DFT results

[LAK] Ta3VW2N6 (Pmm2, no. 25) (remark: doubtful: it includes the strain energy of another functional's geometry): ΔE_f = -0.9 eV atom⁻¹
[PBE+U] LiMn2O4 (Imma): ΔE_f = -2.1 eV atom⁻¹ [lab value: LiMn2O4 (Fd-3m): formation enthalpy = -1381 kJ/mol (298 K)]